ordered Sn₀.₅Si₀.₁₂₅Ge₀.₃₇₅ (space group R3m, #160), -1.5% uniaxial deformation along [0001] | GGA-PBEsol | volume: 28 Å³/atom
Mo₃Ta (space group Immm, #71) | PET-OMAD-S (machine-learned potential) | volume: 16 Å³/atom
Ti₆CuCo₅ (space group Cmmm, #65), +1% (100) biaxial strain | r²SCAN (remark: doubtful) | volume: 14 Å³/atom
Mn5Pt (space group Pmmm) | r²SCAN | volume: 11 Å³/atom
GaNiHf (space group P-62m, #189) | GGA-PBEsol | volume: 15 Å³/atom
C14H4S12 (space group P-1), at 2 GPa | HSE06+D3 | volume: 14 Å³/atom; vs lab value: C14H4S12 (P-1) at ambient pressure: volume = 15.67 Å³/atom (292 K, diffraction)
ullmannite-type BiIrSe, -0.8% uniaxial deformation along [111] | HSE | volume: 21 Å³/atom
BiNbO4 (space group C2/c), -1.5% biaxial strain in the (010) plane | GGA-PBEsol | volume: 13 Å³/atom; vs lab value: unstrained BiNbO4 (P-1): volume = 13.55 Å³/atom (diffraction)
Au4Cu3 (space group I4/mmm) | PET-MAD-S 1.6 (machine-learned potential) (remark: doubtful: it relaxed to a cell whose proportions differ from the given one's by over 8%) | volume: 15 Å³/atom
Cu2HgPbS2Te2 (space group Fmm2) | r²SCAN | volume: 27 Å³/atom
TiSTe (space group P2/m, #10) | LDA | volume: 21 Å³/atom
Sc₄C (space group Cmce, #64) | r²SCAN | volume: 21 Å³/atom